Calculated properties

Q: What does PBEsol give for YSi3 (space group I4/mmm)?
A: The modulus of rigidity (G) is 58 GPa and the E is 145 GPa.

Q: What does r2SCAN give for the (010) surface of AgCuCdSiS4 (space group Pc)?
A: The surface energy σ is 0.30 J m⁻².

Q: What does r2SCAN give for CsPd₂Sn (space group Pmmn)?
A: The heat of formation is -0.40 eV atom⁻¹.

Q: What does r²SCAN+rVV10 give for Bi₂ZnO₄ (space group C2/m)?
A: The bulk modulus is 71 GPa.

Q: What does r²SCAN+rVV10 give for an AgIn₂AsS₂(133̄) slab (space group Cc)?
A: The surface energy σ is 0.61 J m⁻².

Q: What does r²SCAN+U give for Cu₁₅Mg₈GeO₃₂ (space group C2/m) (remark: the magnetic order is undecided)?
A: The net spin moment is 0.02 μ_B/atom.

Q: What does r2SCAN give for CaYPt4Si4 (space group P4mm)?
A: The V/N is 17.3 Å^3/atom.

Q: What does HSE06 give for GaSb?
A: The calculated energy gap is 0.75 eV.
When GaSb (F-43m) is measured, the band gap is 0.7 eV (ZnS type, 298 K).

Task: estimate the r²SCAN+rVV10, Reuss's bound at 300 K result for BiRuSe (space group P2₁/c).
Answer: BR (300 K, r2SCAN) 118.8 GPa

Task: estimate the r2SCAN result for a V₂FeSi(013) slab (space group Ama2).
Answer: surface energy σ 2.59 J m⁻²

Q: What does r2SCAN give for Mg₇In₂ (space group P3̄1m)?
A: The heat of formation is -0.05 eV atom⁻¹.

Q: What does HSE06 give for Na₂ZnRhO₄ (space group P2/c) (remark: the magnetic order is undecided)?
A: The net spin moment is 0.00 μ_B/atom.

Q: What does r²SCAN+D4 give for PtTeSe (space group P2₁/m)?
A: The net spin moment is 0.00 μ_B/atom.

Task: estimate the r²SCAN+rVV10 result for Er₂InSe (space group Cmcm).
Answer: heat of formation -1.30 eV atom⁻¹

Q: What does r2SCAN give for a carbon interstitial defect in Hf₃Zn₃N (space group Fd3̄m)?
A: The binding energy (BE) of one additional C atom is 1.73 eV, the ΔV_rel(C_i) is 5.3 Å3 and the change in total magnetic moment of the cell on adding one C atom is 2.44 μB.

Q: What does r2SCAN give for Y₄InN₃ (space group P6₃/mmc)?
A: The elongation of the equilibrium crystal shape is 1.1, the flatness of the equilibrium crystal habit is 1, the average surface energy of the equilibrium crystal shape is 1.45 J m⁻², the energy of formation of a 5 nm nanocrystal is -1.392 eV atom⁻¹, the Wulff shape sphericity Ψ is 0.95 and the relative area of the {0001} form in the equilibrium morphology is 10.4 %.

Task: estimate the r2SCAN result for Ir16Si15P (space group Cm).
Answer: V/N 14.2 Å^3/atom

Task: estimate the the study of a defect in HSE06 (on r²SCAN's structures) result for P on N's site in MgAl2GeN4 (space group I-42m).
Answer: HSE06 donor ionization energy 3.69 eV and deepest defect level from the nearest band edge (HSE06) 1.03 eV

Task: estimate the r2SCAN result for Zr₁₅GeO₃₂ (space group P1).
Answer: modulus of rigidity (G) 86 GPa and E 227 GPa

Q: What does HSE06 give for h-BN (space group P6₃/mmc)?
A: The calculated Eg^dir is 6.06 eV.
As measured, BN (hexagonal (layered), P63/mmc) has a smallest direct gap of 6.42 eV (film, 300 K, photocurrent excitation spectroscopy).

Task: estimate the BEEF-vdW, on RPBE's structures result for a LuPt₈(301) slab (space group I4/mmm).
Answer: ΔE_ads of H* (DFT, BEEF-vdW) -0.42 eV, ΔE_ads of S* (DFT, BEEF-vdW) -1.75 eV and ΔE_H* − ΔE_S* from BEEF-vdW 1.32 eV

Task: estimate the HSE06 result for Sc₂Ti₂O₇ (space group C2/m).
Answer: heat of formation -3.46 eV atom⁻¹

Q: What does r2SCAN give for Ca₂BN (space group C2/m)?
A: The modulus of rigidity (G) is 26 GPa and the E is 65 GPa.

Task: estimate the G0W0 with spin-orbit coupling result for 2H-GaP.
Answer: calculated energy gap 2.31 eV
Measurements on GaP (wurtzite, P63mc) find a band gap of 2.13 eV (nanostructure, 4 K).